DFT results

We ran r2SCAN on In4P3As (Cm) and found that its lattice parameter a is 15.61 Å, its b lattice parameter is 4.204 Å, its c-axis lattice parameter is 7.277 Å, its mass density is 4.931 g/cm^3, its mean NN distance is 2.567 Å and its conventional-cell β is 117.8 degrees. We ran PBE on FeCo₃B₂ (Fmm2) and found that its mass density is 7.996 g/cm^3, its mean NN distance is 2.128 Å, its lattice parameter a is 4.221 Å, its b lattice parameter is 7.135 Å, its c-axis lattice parameter is 7.013 Å and its average distance from the Co site to its 15 nearest neighbors is 2.471 Å. We ran rigid-ion Morse (force field) on SiZrO₄ (I4̄m2) (under biaxial strain of -1.2% in the (001) plane) (remark: doubtful: it relaxed to a cell whose proportions differ from the given one's by over 8%) and found that its lowest zone-centre optic mode frequency (negative when imaginary) is -154.7 cm^-1. We ran PW91 on LiAs (P4/mmm) and found that its atomic volume is 16.4 Å³/atom. Experiment gives LiAs (P21/c) a volume of 18.01 Å³/atom (diffraction). When MnWF₆ (R3̄) is calculated with PBE, the E_form is -2.35 eV per atom. When VSiC₂ (P3m1) (FM) is calculated with r2SCAN, the atomic volume is 11.1 Å³/atom. We ran PET-MAD-S 1.6 (machine-learned potential) on Pb₂O₃ (P2₁/c) (uniaxial strain ε = +1.2% along [100]) and found that its energy difference ΔE with respect to the unstrained lattice is 0.792 meV atom⁻¹ and its uniaxial normal stress (compression negative) is 1.353 GPa. When 18H-SiC is calculated with PBE+D4 (remark: doubtful: it includes the strain energy of another functional's geometry), the E_form is -0.33 eV per atom. Measurements on SiC (3C, F-43m) find a formation enthalpy of -62.7 kJ/mol (298 K).